{"compound": "BaH2", "space_group": "#62", "method": "PBE0@PBE", "calculated bandgap [eV]": 4.48}
{"compound": "galena (PbS)", "space_group": "Fm-3m", "measured": "volume = 25.91 Å³/atom (150 K, diffraction)", "method": "DFT (PBE)", "cell volume per atom [Å³/atom]": 27.4}